- Ba2CuZn4Ge3 (space group P-4m2): r2SCAN theoretical density 6.436 g/cm3, average nearest-neighbour interatomic distance 2.757 angstrom, unit-cell edge length a 4.484 angstrom, c 10.49 angstrom, average distance d_avg from Ba to the 16 nearest atoms 3.440 angstrom
- V2IrRh (space group Cmmm), superlattice, 1/1 stacking: r2SCAN theoretical density 12.23 g/cm3, average nearest-neighbour interatomic distance 2.481 angstrom, unit-cell edge length a 5.737 angstrom, b lattice parameter 6.710 angstrom, c 5.603 angstrom, average distance d_avg from Ir to the 13 nearest atoms 2.724 angstrom
- BaC2 (space group C2/m): HSE06 theoretical density 3.837 g/cm3, average nearest-neighbour interatomic distance 1.818 angstrom, unit-cell edge length a 8.061 angstrom, b lattice parameter 4.394 angstrom, c 8.296 angstrom, β (conventional cell) 108.1 deg; vs experimental value: BaC2 (I4/mmm): density = 3.9 g/cm³ (X-ray density)
- Ga3P2As (space group I-4m2): HSE06 theoretical density 4.529 g/cm3, average nearest-neighbour interatomic distance 2.386 angstrom, unit-cell edge length a 3.911 angstrom, c 16.59 angstrom, average distance d_avg from Ga to the 4 nearest atoms 2.395 angstrom
- NbNiPd (space group Pmmn), 2 + 2 superlattice: r2SCAN theoretical density 9.986 g/cm3, average nearest-neighbour interatomic distance 2.644 angstrom, unit-cell edge length a 3.713 angstrom, b lattice parameter 8.208 angstrom, c 5.630 angstrom, average distance d_avg from Pd to the 12 nearest atoms 2.753 angstrom
- TaNi3Ga2 (space group P4/mmm): r2SCAN theoretical density 10.89 g/cm3, average nearest-neighbour interatomic distance 2.495 angstrom, unit-cell edge length a 2.861 angstrom, c 9.244 angstrom, average distance d_avg from Ga to the 8 nearest atoms 2.469 angstrom
- Nb2GaC (space group R3m): r2SCAN theoretical density 7.717 g/cm3, average nearest-neighbour interatomic distance 2.343 angstrom, unit-cell edge length a 3.112 angstrom, average distance d_avg from Nb to the 3 nearest atoms 2.185 angstrom; vs experimental value: Nb2GaC (P63/mmc): density = 7.73 g/cm³
- CsBaSb (space group P6_3/mmc): HSE06 theoretical density 5.106 g/cm3, average nearest-neighbour interatomic distance 3.663 angstrom, unit-cell edge length a 6.213 angstrom, c 7.628 angstrom, average distance d_avg from Cs to the 14 nearest atoms 4.027 angstrom
- Mg4Ag6InHg (space group P2/m), superlattice, 1/1 stacking: r2SCAN theoretical density 7.980 g/cm3, average nearest-neighbour interatomic distance 2.838 angstrom, unit-cell edge length a 5.787 angstrom, b lattice parameter 4.672 angstrom, c 8.159 angstrom, β (conventional cell) 90.69 deg
- MoIrCo2 (space group Amm2): r2SCAN theoretical density 13.28 g/cm3, average nearest-neighbour interatomic distance 2.568 angstrom, unit-cell edge length a 4.218 angstrom, b lattice parameter 5.298 angstrom, c 9.090 angstrom, average distance d_avg from Mo to the 12 nearest atoms 2.624 angstrom
- L12 Ni3Mn: PBEsol theoretical density 8.913 g/cm3, average nearest-neighbour interatomic distance 2.478 angstrom, unit-cell edge length a 3.504 angstrom, average distance d_avg from Mn to the 12 nearest atoms 2.478 angstrom; vs experimental value: a = 3.59 Å (295 K)
- PdPt2NiSiGe (space group P3m1), superlattice, 3/3 stacking: r2SCAN theoretical density 12.39 g/cm3, average nearest-neighbour interatomic distance 2.417 angstrom, unit-cell edge length a 3.955 angstrom, c 19.47 angstrom, average distance d_avg from Ge to the 7 nearest atoms 2.461 angstrom, average distance d_avg from Si to the 7 nearest atoms 2.427 angstrom
- La2Y2GePTe2 (space group Cmm2), superlattice, 2/2 stacking: r2SCAN theoretical density 5.764 g/cm3, average nearest-neighbour interatomic distance 3.024 angstrom, unit-cell edge length a 8.715 angstrom, b lattice parameter 12.34 angstrom, c 8.727 angstrom, average distance d_avg from La to the 6 nearest atoms 3.129 angstrom
- VSnO4 (space group Cmmm), 1 + 1 superlattice: r2SCAN theoretical density 5.920 g/cm3, average nearest-neighbour interatomic distance 1.943 angstrom, unit-cell edge length a 6.476 angstrom, b lattice parameter 6.521 angstrom, c 3.104 angstrom, average distance d_avg from Sn to the 6 nearest atoms 2.053 angstrom
- Nb6AlSb (space group F4_132), superlattice, 2/2 stacking: r2SCAN theoretical density 8.174 g/cm3, average nearest-neighbour interatomic distance 2.696 angstrom, unit-cell edge length a 10.47 angstrom, average distance d_avg from Al to the 12 nearest atoms 2.881 angstrom, average distance d_avg from Sb to the 12 nearest atoms 2.973 angstrom
- NiCuSn4 (space group P4/mmm): r2SCAN theoretical density 7.821 g/cm3, average nearest-neighbour interatomic distance 2.726 angstrom, unit-cell edge length a 4.464 angstrom, c 6.361 angstrom, average distance d_avg from Cu to the 8 nearest atoms 2.762 angstrom
- CsScTe2 (space group R-3m): HSE06 theoretical density 4.988 g/cm3, average nearest-neighbour interatomic distance 3.170 angstrom, unit-cell edge length a 4.349 angstrom, c 26.41 angstrom, average distance d_avg from Sc to the 6 nearest atoms 2.970 angstrom
- Nb2Ti2MoWCo2 (space group Pma2), superlattice, 2/2 stacking: r2SCAN theoretical density 9.399 g/cm3, average nearest-neighbour interatomic distance 2.668 angstrom, unit-cell edge length a 4.436 angstrom, b lattice parameter 8.844 angstrom, c 6.117 angstrom, average distance d_avg from Mo to the 14 nearest atoms 2.881 angstrom
- Ti2Pd2SiGe (space group P2_1/m), superlattice, 2/2 stacking: r2SCAN theoretical density 7.509 g/cm3, average nearest-neighbour interatomic distance 2.491 angstrom, unit-cell edge length a 6.372 angstrom, b lattice parameter 3.799 angstrom, c 7.478 angstrom, β (conventional cell) 90.61 deg
- CrRu2ZnGa (space group Pmmn), superlattice, 2/2 stacking: r2SCAN theoretical density 9.648 g/cm3, average nearest-neighbour interatomic distance 2.569 angstrom, unit-cell edge length a 3.000 angstrom, b lattice parameter 14.85 angstrom, c 6.015 angstrom, average distance d_avg from Zn to the 12 nearest atoms 2.716 angstrom
- Hf2ZrScNb4 (space group Cmm2), superlattice, 1/1 stacking: r2SCAN theoretical density 8.806 g/cm3, average nearest-neighbour interatomic distance 2.800 angstrom, unit-cell edge length a 3.378 angstrom, b lattice parameter 5.032 angstrom, c 19.18 angstrom, average distance d_avg from Zr to the 14 nearest atoms 3.250 angstrom
- TaNbIr6 (space group P-6m2), 1 + 1 superlattice: r2SCAN theoretical density 19.91 g/cm3, average nearest-neighbour interatomic distance 2.738 angstrom, unit-cell edge length a 5.550 angstrom, c 4.463 angstrom, average distance d_avg from Nb to the 12 nearest atoms 2.767 angstrom, average distance d_avg from Ta to the 12 nearest atoms 2.769 angstrom
- Fe2SiSe (space group Cmcm): r2SCAN theoretical density 6.201 g/cm3, average nearest-neighbour interatomic distance 2.353 angstrom, unit-cell edge length a 3.012 angstrom, b lattice parameter 20.92 angstrom, c 3.719 angstrom, average distance d_avg from Fe to the 6 nearest atoms 2.472 angstrom
- Sr2Zn2In4SnPb (space group P4mm), superlattice, 2/2 stacking: r2SCAN theoretical density 6.692 g/cm3, average nearest-neighbour interatomic distance 2.887 angstrom